When Th2S3-type Ti2O3 (Pnma) is calculated with r²SCAN+U, the bulk elastic modulus is 209 GPa. Experimentally, Ti2O3 (Pnma) has a bulk modulus of 296 GPa (powder, synchrotron X-ray diffraction in a diamond anvil cell). We ran r²SCAN on the (100) surface of Pd5TlAs (P4/mmm) and found that its specific surface energy is 1.27 J m⁻². We ran r²SCAN on Pt2ZnAlGeSi (Pnma) and found that its bandwidth of hyperbolic dispersion is 0.00 eV, its chroma is 25, its CIELAB lightness is 80, its red–green coordinate a* is 9, its CIELAB b* is 23 and its minimum plasma frequency over polarization directions is 5.28 eV. When TiW3O8 (Pm) (temperature: 300, grain: 50) is calculated with Boltzmann equation in r²SCAN+U, the r2SCAN+U BTE lattice thermal conductivity κ_lat at 300 K, averaged over x, y and z is 8.78 W/m-K, the lattice thermal conductivity along the least conductive direction at 300 K (BTE, r2SCAN+U) is 7.00 W/m-K, the κL,max/κL,min at 300 K from the r²SCAN+U phonon BTE is 1.41, the mean phonon Γ/ω at 300 K (r2SCAN+U BTE) is 1.23 %, the off-diagonal share of the phonon thermal conductivity at 300 K in an r2SCAN+U BTE calculation is 4.65 % and the average lattice thermal conductivity at 300 K for a grain size of 50 nm (r2SCAN+U) is 3.5 W/m-K. We ran r²SCAN on LaGe3Sb3Se9S3 (R3c) and found that its enthalpy of formation is -0.56 eV/atom. When W2Tc5Ge2 (P3m1) is calculated with GGA-PBEsol, the enthalpy of formation is -0.05 eV/atom. When LaCuO2 (P6_3/mmc) (temperature: 300) is calculated with r²SCAN, the r2SCAN Boltzmann-transport lattice thermal conductivity κl along the best-conducting direction at 300 K is 16.13 W/m-K, the directionally averaged lattice thermal conductivity κl at 300 K for a monoisotopic composition (Peierls–Boltzmann equation, r2SCAN) is 13.90 W/m-K, the τ_4ph⁻¹/τ_tot⁻¹ for heat-carrying modes (r2SCAN-BTE, T = 300 K) is 13.1 %, the Λ50 at 300 K (phonon BTE, r2SCAN) is 128.5 nm, the a-axis lattice thermal conductivity at 300 K (r2SCAN, phonon BTE) is 12.71 W/m-K and the κ_lat,b (300 K, BTE, r2SCAN) is 12.71 W/m-K. When ordered Cd0.5Zn0.5I2 (I4_1cd) is calculated with r²SCAN, the average volume per atom is 42.1 A^3/atom. We ran r²SCAN on Li3Mn4FeNi3CuGe4 (P-43m) and found that its site magnetic moment (max.) is 3.71 Bohr magnetons, its μ_0M_s is 1.07 T, its magnitude of the spin polarization at the Fermi level is 15 % and its min(E_non-FM) − EFM is 40 meV per magnetic atom. We ran r²SCAN+DMFT at 600 K with a fixed double counting, paramagnetic, with an assumed rate for phonons on TaFe2Ru9Ga2Al4 (P-1) and found that its DMFT resistivity at 600 K is 189 micro-ohm cm. We ran r²SCAN on Y3Zr9Pt9Au3Sb16 (R3) and found that its computed EP at the smallest direct gap is 0.14 eV. When NaYCd2Te2Se2 (P-3m1) (bands: hse06, direction: fastest, kelvin: 300, field: 100, length: 50) is calculated with ensemble Monte Carlo (on r²SCAN's valleys corrected by HSE06), the electron peak velocity v_peak is 0.63 10⁷ cm/s, the field required for 90% of maximum electron velocity is 110 kV/cm, the electron drift velocity under an applied field of 100 kV/cm is 0.52 10⁷ cm/s, the average energy per electron in an electric field of 100 kV/cm is 0.080 eV, the electron v_avg from x = 0 to 50 nm under an applied field of 100 kV/cm is 0.51 10⁷ cm/s and the MC-simulated electron mobility μn along the applied field is 63 cm² V⁻¹ s⁻¹. We ran r²SCAN on Ca3La7Ce3N13 (Cm) and found that its magnetization M is 0.00 μ_B/atom. We ran r²SCAN on ZnGa2SiN4 (Pmn2_1) and found that its average volume per atom is 10.8 A^3/atom. When the CsHgBr3 (211) surface (Pm-3m) is calculated with r²SCAN+rVV10, the ionization potential (IP) is 6.17 eV. When SrHfSnS4 (Pnma) is calculated with r²SCAN+rVV10, the average volume per atom is 23.1 A^3/atom. We ran r²SCAN on the (001) surface of CaPt3O6 (Cmmm) (remark: may be polar) and found that its specific surface energy is 1.55 J m⁻². When CaNi2CuZn2 (Cmmm) is calculated with r²SCAN, the ρ_calc is 6.54 g/cc, the signed distance to the hull of all other phases (positive above) is 6 meV atom⁻¹, the atomization energy per atom is 3.27 eV/atom and the electronic density of states at the Fermi level N(EF) is 0.37 per eV per atom. We ran HSE on MgBe3Se4 (I-42m) and found that its computed minimum vertical gap between the valence and conduction bands is 3.53 eV and its computed band-gap energy (incl. SOC) is 3.38 eV. We ran r²SCAN+rVV10 on Ba3Dy2Zn2As2O5 (P4_2/mnm) and found that its ρ_calc is 6.80 g/cc and its signed distance to the hull of all other phases (positive above) is 3 meV atom⁻¹. We ran Boltzmann equation in PET-MAD, on a structure that the potential relaxed and DFT didn't on HgBe4Te5 (R3m) (temperature: 300) and found that its mean LTC at 300 K (phonon Boltzmann equation, machine-learned force field) is 5.53 W/m-K, its κL along the highest-κL direction (BTE, MLIP, 300 K) is 7.53 W/m-K, its lattice contribution to the thermal conductivity at 300 K, minimized over direction (Boltzmann equation, ML interatomic potential) is 1.52 W/m-K, its lattice thermal conductivity anisotropy ratio κ_max/κ_min at 300 K (BTE, machine-learned potential) is 4.95, its direction-averaged LTC in the isotopically pure limit at 300 K (MLP-based phonon BTE) is 5.96 W/m-K and its average fractional linewidth Γ/ω at T = 300 K from the phonon BTE with an ML potential is 1.75 %. We ran r²SCAN on LaAgTi2O6 (R32) and found that its average volume per atom is 11.7 A^3/atom. We ran r²SCAN+rVV10 on the Ag2In2TeSe3 (101) surface (C2) and found that its specific surface energy is 0.46 J m⁻². We ran r²SCAN on Ba3Al4O9 (P-31c) and found that its enthalpy of formation is -3.14 eV/atom. We ran isotropic Eliashberg theory in r²SCAN on InMo2Se4 (R-3m) (spin-orbit: if heavy) and found that its isotropic Eliashberg Tc (r2SCAN, SOC-corrected where applicable) is 4.9 K. When the GdYAl2O6 (001) surface (Pmn2_1) is calculated with r²SCAN, the specific surface energy is 1.79 J m⁻². When Ti3NbMo2C6 (C2/m) is calculated with r²SCAN with the coupling to phonons, the electronic specific heat coefficient γ calculated with r2SCAN is 19.42 mJ/(mol K²). When CsZnInAs2 (P2_1/c) is calculated with HSE06+D3, the average volume per atom is 26.6 A^3/atom. We ran r²SCAN on Sr2Rh3Ir2B4 (Cmmm) and found that its rigidity modulus is 93 GPa and its Young modulus is 232 GPa. We ran r²SCAN on WBe2 (I4/mmm) and found that its average volume per atom is 10.8 A^3/atom. When Ba7Ca2Mn5O20 (R-3m) is calculated with r²SCAN, the computed minimum vertical gap between the valence and conduction bands is 1.52 eV and the computed band-gap energy (incl. SOC) is 1.52 eV. We ran r²SCAN on the BeSiF6 (01-12) surface (R-3) and found that its ionization potential (IP) is 10.79 eV.